[DFT-r2SCAN] CCrN3Ti3 (#8), -2% strain applied along the [001] axis: longest distance from Ti to its first shell of neighbours = 2.170 Å, mean transverse strain = 0.443 %
[MACE-MPA-0 (machine-learned potential)] scandium indium aluminum nitride Sc2In3AlN6 (#8), -1.2% (001) biaxial strain: volume = 11.7 Å³/atom
[optB88-vdW] Cu6SnGa intermetallic (#25): volume = 14.2 Å³/atom
[PBE0@PBE] strontium calcium tin oxide SrCaSn2O6 (#121): calculated smallest direct gap = 4.400 eV
[DFT-PBE] Cd7SnS4Se4 (Cmmm) (remark: doubtful: it includes the strain energy of another functional's geometry): energy of formation = -0.45 eV/atom
[PW91] TaGe (P63/mmc): density of states within about 0.2 eV of the Fermi level = 0.901 states/eV per atom, mean Fermi velocity = 3.758 10⁵ m/s
[DFT-PBE] Rh2MnSi (Fm-3m): net moment = 1.17 μB/atom
[DFT-PBEsol] tin lead germanide SnPbGe2 (#25), -0.8% (100) biaxial strain: lowest optical phonon at the zone centre (negative if imaginary) = 26.16 cm⁻¹
[DFT-PBEsol] Hf4CN3 (Pm-3m): volume = 11.5 Å³/atom
[DFT (LDA)] copper aluminum chromium telluride CuAlCr2Te6 (#146): density of states within about 0.2 eV of the Fermi level = 0.511 states/eV per atom, spin polarisation near the Fermi level = 28.18 %, largest spin moment on one atom = 3.155 μB
[RPBE] AsCu3Li3P (#156), +1% strain applied along the [1-100] axis: density of states within about 0.2 eV of the Fermi level = 0.058 states/eV per atom
[SevenNet-0 (machine-learned potential)] CsSn intermetallic (#63): energy of formation = -0.35 eV/atom
[MACE-MPA-0 (machine-learned potential)] PdTe2 (P-3m1), +1.6% biaxial strain in the (0001) plane: energy relative to the unstrained cell = 3.942 meV/atom, mean in-plane stress, positive in tension = 1.538 GPa
[MACE-MPA-0 (machine-learned potential)] scandium aluminum oxide ScAl3O6 (#146), under uniaxial strain of +3.6% in the [0001] direction, other dimensions fixed (remark: without LO-TO splitting): top optical phonon = 668 cm-1
[SCAN] barium lead chloride BaPbCl6 (#166) (remark: doubtful: it includes the strain energy of another functional's geometry): energy of formation = -1.54 eV/atom
[DFT-PBEsol] rock-salt NaF (Fm-3m), -2% biaxial strain in the (111) plane: calculated band gap = 6.05 eV; vs lab value: unstrained NaF (Fm-3m): band gap 11.5 eV
[DFT-PBEsol] scandium copper gallium oxide ScCu2GaO4 (#164), under uniaxial strain of +1.6% in the [0001] direction, other dimensions fixed (remark: without LO-TO splitting): top optical phonon = 709 cm-1
[rigid-ion Morse (force field)] barium titanium tin oxide Ba3Ti2SnO9 (#65), +1.5% (010) biaxial strain: energy relative to the unstrained cell = 5.987 meV/atom, mean in-plane stress, positive in tension = 4.727 GPa
[HSE06@PBE] SSeSn (#8) (remark: doubtful: the k-points may have missed a band edge, or a crossing of bands): calculated smallest direct gap = 1.537 eV
[DFT (LDA)] FeCoNi2B4 (Pmm2), Pmm2 order with 20% unlike pairs: net moment = 0.17 μB/atom
[DFT-PBEsol] barium strontium zirconium oxide BaSrZr2O6 (#25) (remark: doubtful: it includes the strain energy of another functional's geometry): energy of formation = -3.35 eV/atom
[optB88-vdW] MoReS2Se2 (P-6m2) (remark: doubtful: it includes the strain energy of another functional's geometry): energy of formation = -0.54 eV/atom
[SevenNet-0 (machine-learned potential)] Zn3Ge3P4F4 (Imm2) (remark: doubtful: it relaxed to a cell whose proportions differ from the given one's by over 8%): energy of formation = -0.82 eV/atom
[DFT-PBE] hexagonal GaMnPt (#194), spins antiparallel between neighbouring (10-10) planes: density = 11.72 g/cm³, mean distance to the nearest neighbour = 2.594 Å